{"compound": "rhombohedral scandium aluminate", "space_group": "R3̄", "method": "SCAN", "remark": "doubtful: it includes the strain energy of another functional's geometry", "formation energy [eV per atom]": -3.61}
{"compound": "KTaO3", "space_group": "Pm-3m", "system": "+1.8% shear strain between [001] and [110]", "method": "DD-RSH-CAM", "calculated smallest direct gap [eV]": 5.262, "measured": "unstrained KTaO3 (Pm-3m): smallest direct gap = 4.15 eV (295 K, spectroscopic ellipsometry)"}